DFT results

In1 Ni5 (space group Cmmm)
functional: r2SCAN-L
net magnetic moment: 0.30 μB per atom

CaWO4 (space group I41/a), -2% uniaxial strain along [001]
functional: r2SCAN
static dielectric constant: 10.5
measured: unstrained CaWO4 (I41/a): static permittivity 10.7 (powder, microwave permittivity measurement)

Ge1 Mg1 O3 (space group C2/m)
functional: LDA
computed band gap: 2.86 eV
measured: Ge1 Mg1 O3 (Pbca): optical gap 5.68 eV (polycrystal, 295 K, diffuse reflectance)

Si (space group Ia-3), ε_biax = -3% in the (001) plane
functional: r2SCAN
remark: without LO-TO splitting
highest zone-center phonon frequency: 495 cm⁻¹
measured: unstrained Si (diamond, Fd-3m): highest zone-centre phonon 519.5 cm⁻¹ (Raman)

O4 Ru1 (space group I-42m), under 1.5 GPa
functional: PET-MAD-S 1.6+D3(BJ) (machine-learned potential)
lowest optical phonon at the zone centre (negative if imaginary): 106.8 cm⁻¹

Ba3FeBi2O9 (space group P-3m1)
functional: HSE06
density of states within about 0.4 eV of the Fermi level: 0.061 states/eV per atom
spin polarisation near the Fermi level: -38.20 %
largest spin moment on one atom: 4.115 μB

Cd1 Si1 Sr1 (space group P6_3/mmc), keeping the SrZnSi lattice
functional: r2SCAN
lowest optical phonon at the zone centre (negative if imaginary): 78.81 cm⁻¹

BAl3Sb4 (space group R3m), at 1 GPa
functional: HSE06
remark: doubtful
computed band gap: 0.23 eV

Cu1 Ni2 Zn4 (space group I4/mmm)
functional: TM
formation energy: -0.11 eV per atom

BaSrCrTaO6 (space group F-43m), at 8 GPa
functional: r2SCAN
remark: not the ground state; without LO-TO splitting
highest zone-center phonon frequency: 873 cm⁻¹

Au2 Si5 Sr2 Zn1 (space group Amm2)
functional: MACE-MPA-0 (machine-learned potential)
remark: without LO-TO splitting
highest zone-center phonon frequency: 324 cm⁻¹

chalcopyrite MgGeAs2
functional: PBEsol
computed band gap: 0.67 eV